Calculated properties

* SnPbGeSi (No. 25), (001) plane strained biaxially by -1.5%: PET-OMAD-S (machine-learned potential) total energy per atom referenced to zero strain 2.752 meV atom⁻¹, average of the two in-plane principal stresses (tension taken as positive) -1.031 GPa
* 2H-SnS2 (P-3m1), -1% uniaxial strain along [11-20]: PBE+D3(BJ) atomic volume 22 A^3/atom
* VRuN (No. 119): DFT (PBE) formation energy from the elements -0.3 eV/atom
* MnFeNi₆ (No. 123): PW91 magnetic moment per atom 1.2 μB/atom
* CdZrNi₂In (No. 65), [001] axis strained uniaxially by -1%: DFT (PBEsol) maximum first-shell Cd–neighbour separation r_max 2.719 Å
* KNbO₃ (No. 221), (110) plane strained biaxially by -2.25%: GW (G0W0 from PBE) calculated lowest direct band-gap energy E_dir 2.926 eV
* 1T-TaS₂ (No. 164): optB88-vdW (remark: doubtful: it includes the strain energy of another functional's geometry) E − E_2H 15.06 meV atom⁻¹
* Pb₂NiF₆ (No. 64): r2SCAN meta-GGA magnetic moment per atom 0.2 μB/atom
* GeSn₄ (No. 166), [010] axis strained uniaxially by +2.4%: GFN1-xTB (tight binding) atomic volume 32 A^3/atom
* InGaO₃ (No. 194): DFT (PBEsol) calculated bandgap 1.6 eV [expt.: InGaO3 (β-Ga2O3 type, C2/m): band gap 3.3 eV (approximate)]
* BaFe₂Al₉ (No. 191): MS2 calculated bandgap 0.0 eV [expt.: band gap 0 eV (hexagonal BaFe2Al9 type, metallic, no gap)]
* LiPt₆Pd (No. 123): vdW-DF-cx average DOS within approximately ±0.2 eV of the Fermi level 1.072 states/eV per atom
* PbSc₂TiO₆ (No. 155): r2SCAN meta-GGA atomic volume 13 A^3/atom
* Al4NAs3 (Amm2): GFN1-xTB (tight binding) (remark: doubtful: it relaxed to a cell whose proportions differ from the given one's by over 8%) atomic volume 18 A^3/atom
* Ni3Pd (Fm-3m), at 4 GPa: DFT (PBE) (remark: without LO-TO splitting) highest Γ-point phonon frequency 237 cm⁻¹
* Sn3SiO8 (P2): HSE06@PBE calculated lowest direct band-gap energy E_dir 3.486 eV
* MgZnO2 (P4/mmm): SevenNet-l3i5+D3(BJ) (machine-learned potential) atomic volume 10 A^3/atom
* Ti3GaN4 (Pm-3m): GFN1-xTB (tight binding) lowest Γ-point phonon frequency excluding acoustic modes (imaginary reported as negative) 163.2 cm⁻¹
* YGa₂AlN₄ (No. 6): DFT (PBEsol) lowest Γ-point phonon frequency excluding acoustic modes (imaginary reported as negative) 117.9 cm⁻¹
* NaMn₂InTe₄ (No. 121), [110] axis strained uniaxially by +1.5%: r2SCAN meta-GGA (remark: doubtful) hole effective mass mh* harmonically averaged over directions 1.677 m_0
* Ni₂AuSn (No. 225): optB88-vdW formation energy from the elements 0.0 eV/atom
* TaNbTe₈ (No. 89): DFT (PBEsol) lattice constant a 6.505 Å, c-axis length 6.781 Å, density ρ 7.492 g/cc, mean nearest-neighbor separation 2.865 Å
* GeSe, two-dimensional crystal: r2SCAN meta-GGA lowest Γ-point phonon frequency excluding acoustic modes (imaginary reported as negative) 188.6 cm⁻¹
* KNaGa₂Te₄ (No. 97), +2% [110] uniaxial strain, lateral dimensions fixed: MACE-MPA-0 (machine-learned potential) lowest Γ-point phonon frequency excluding acoustic modes (imaginary reported as negative) 25.55 cm⁻¹
* InGa₅PAs₅ (No. 8): HSE06@PBE calculated bandgap 0.8 eV
* BaSrZrTiO6 (I-4): DFT (PBE) effective mass of electrons 0.65 m_0
* RhTe (P63/mmc), on the lattice of RhBi: DFT (PBE) average DOS within approximately ±0.2 eV of the Fermi level 0.683 states/eV per atom, avg. Fermi velocity vF 5.109 10⁵ m/s
* VPtNi (No. 44), (010) plane strained biaxially by -2.4%: DFT (PBE) lattice constant a 2.623 Å, b 3.774 Å, c-axis length 7.828 Å, density ρ 13.06 g/cc, mean nearest-neighbor separation 2.594 Å, d_min(Ni–first shell) 2.597 Å
* YScN₂ (No. 123), +1.6% [110] uniaxial strain, lateral dimensions fixed: optB86b-vdW total energy per atom referenced to zero strain 3.386 meV atom⁻¹, tension-positive uniaxial stress 5.354 GPa
* Zn₂SnSiO₆ (No. 146), (112̄0) plane strained biaxially by +3%: GLLB-SC (remark: doubtful) hole effective mass mh* harmonically averaged over directions 3.091 m_0
* Cu₂I₃ (No. 167), at a pressure of 8 GPa: DFT (PBE) lattice constant a 6.693 Å, c-axis length 18.56 Å, density ρ 7.028 g/cc, mean nearest-neighbor separation 2.706 Å, avg. NN distance at the Cu site (7 neighbors) 2.773 Å
* ZrVN₂ (No. 166), at a pressure of 6 GPa: DFT-LDA average DOS within approximately ±0.2 eV of the Fermi level 0.470 states/eV per atom, avg. Fermi velocity vF 4.623 10⁵ m/s